First-principles data

Calculations on Mg2TiO4 in C2/m with r2SCAN yield a computed band gap of 3.1 eV. Calculations on Co3Al2Ge in Cmmm with PBEsol (remark: without LO-TO splitting) yield a highest zone-center phonon frequency of 378 cm⁻¹. With rMS-RPBEl, we obtain for Mg<sub>3</sub>Ca in Pm-3m, No. 221 (remark: doubtful) a mean Fermi velocity of 7.799 10⁵ m/s. Calculations on NaRhTe<sub>2</sub> in P-3m1, No. 164 with PBEsol yield a shear modulus (Hill average) of 24.39 GPa, a Young's modulus (Hill average) of 62.36 GPa, an elastic constant C11 of 106.1 GPa, an elastic constant C12 of 36.41 GPa, an elastic constant C13 of 31.08 GPa and an elastic constant C33 of 47.97 GPa. With HSEsol, we obtain for Ge5C in P3m1 a computed band gap of 0.0 eV. With WC, we obtain for TaPt in R-3m, No. 166 a density of states within about 0.2 eV of the Fermi level of 0.746 states/eV per atom and a mean Fermi velocity of 5.641 10⁵ m/s. With HSE06, we obtain for B19 WIr in Pmma a lowest optical phonon at the zone centre (negative if imaginary) of 74.85 cm⁻¹. With PET-OMAD-S (machine-learned potential), we obtain for Pb<sub>3</sub>CdTe<sub>4</sub> in C2/m, No. 12 (remark: without LO-TO splitting) a highest zone-center phonon frequency of 111 cm⁻¹. With r2SCAN, we obtain for Cd<sub>2</sub>Zn<sub>3</sub>S<sub>2</sub>Se<sub>3</sub> in Imm2, No. 44 (uniaxial strain ∥ [010]: -2.25%) an energy relative to the unstrained cell of 2.622 meV/atom and a uniaxial stress, positive in tension of -1.590 GPa. With HSE06, we obtain for Na2PSe4Tl in I-42m, tetragonal (remark: doubtful: the cell is unstable against strain in DFT) an elastic constant C11 of 41.38 GPa, an elastic constant C12 of 14.82 GPa, an elastic constant C13 of 13.90 GPa, an elastic constant C33 of 25.50 GPa and an elastic constant C44 of 6.49 GPa. With PET-MAD-S 1.6 (machine-learned potential), we obtain for CaInAlTe<sub>4</sub> in P4/nbm, No. 125 (remark: without LO-TO splitting) a highest zone-center phonon frequency of 330 cm⁻¹. With r2SCAN, we obtain for Heusler NbCo<sub>2</sub>Al (under biaxial strain of +1.6% in the (001) plane, other dimensions fixed) a net magnetic moment of 0.5 μB per atom. Experiment gives unstrained NbCo2Al (Fm-3m) a saturation moment per atom of 0.338 μB (at 4.2 or 5 K). Calculations on Si<sub>3</sub>C in P-3m1, No. 164 with LDA (remark: without LO-TO splitting) yield a highest zone-center phonon frequency of 740 cm⁻¹. Calculations on YScZnAg in P4mm, No. 99 with r2SCAN yield a formation energy of -0.4 eV per atom. With r2SCAN+rVV10+SOC, we obtain for ZrHfSe2Te2 in P2/m a density of states within about 0.2 eV of the Fermi level of 0.117 states/eV per atom. Calculations on cadmium(II) telluride (uniaxial strain ∥ [110]: +1.5%) with r2SCAN yield a computed band gap of 1.1 eV. Experiment gives unstrained CdTe (F-43m) a band gap of 1.56 eV (0 K). Calculations on V<sub>7</sub>Cr in I4/mmm, No. 139 with HSE06 yield a volume of 13 Å³ per atom. Calculations on HfGaZn in Imma, No. 74 with PET-OMat-S (machine-learned potential) (remark: without LO-TO splitting) yield a highest zone-center phonon frequency of 293 cm⁻¹. Calculations on Al<sub>2</sub>B<sub>3</sub>P<sub>4</sub>N in R3m, No. 160 with r2SCAN yield a lowest optical phonon at the zone centre (negative if imaginary) of -180.2 cm⁻¹. With r2SCAN, we obtain for MnNi<sub>4</sub> in Immm, No. 71 a density of 8.614 g/cm³, a mean distance to the nearest neighbour of 2.457 Å, a lattice constant a of 2.574 Å, a lattice constant b of 3.417 Å, a lattice constant c of 12.70 Å and a mean distance from the Mn site to its 12 nearest neighbours of 2.539 Å. With HSE06+D3(BJ), we obtain for TiPtS2Se2 in P-3m1 (at 1.5 GPa) a density of states within about 0.2 eV of the Fermi level of 0.094 states/eV per atom. Calculations on InAl<sub>4</sub>Sb<sub>5</sub> in Imm2, No. 44 with PBEsol yield a hole mass (harmonic mean over directions) of 0.162 m_e, a shear modulus (Hill average) of 27.20 GPa, a Young's modulus (Hill average) of 69.36 GPa, a Poisson's ratio (Hill average) of 0.275 and a Vickers hardness (empirical estimate) of 4.107 GPa. Calculations on AgNCO in P2<sub>1</sub>/m, No. 11 with r2SCAN+D3(BJ) yield a volume of 14 Å³ per atom. As measured, it has a volume of 14.89 Å³/atom (diffraction). Calculations on CdZn<sub>4</sub>Se<sub>4</sub>Te in Imm2, No. 44 (under 1 GPa pressure) with MACE-MPA-0+D3(BJ) (machine-learned potential) (remark: without LO-TO splitting) yield a highest zone-center phonon frequency of 236 cm⁻¹. With HSE06, we obtain for LaMn2AlGaC in P4mm (remark: doubtful) a bulk modulus of 91 GPa. With PBEsol+DMFT, we obtain for Zr2FeZn in P4/mmm a largest lasting moment of a d shell in the paramagnet of 0.570 μB, a largest instantaneous moment of a d shell of 1.775 μB and a mass enhancement of the quasiparticles of 1.619. With r2SCAN, we obtain for Sc<sub>3</sub>RuAg<sub>2</sub> in P4/mmm, No. 123 a resistivity at 300 K of 15 μΩ cm. With PET-OMAD-S (machine-learned potential), we obtain for SrGa<sub>2</sub>P<sub>2</sub> in P6<sub>3</sub>/mmc, No. 194 a formation energy of -0.7 eV per atom. Calculations on Ta<sub>3</sub>ZrVN<sub>5</sub> in P3m1, No. 156 with PBEsol yield a resistivity at 300 K of 26 μΩ cm. Calculations on SnGe<sub>5</sub>N<sub>8</sub> in F-43m, No. 216 with BEEF-vdW yield a Poisson's ratio (Hill average) of 0.224, a Vickers hardness (empirical estimate) of 19.41 GPa, a longitudinal speed of sound in a polycrystal of 7.474 km/s, a transverse speed of sound in a polycrystal of 4.459 km/s and an elastic Debye temperature of 662.8 K. Calculations on LaCo<sub>2</sub>Ag in P4/mmm, No. 123 with r2SCAN+SOC yield a net magnetic moment of 0.4 μB per atom. Calculations on MgZr<sub>2</sub>C in R3m, No. 160 (lattice fixed to that of MgTi<sub>2</sub>C) with r2SCAN-L yield a computed band gap of 0.0 eV.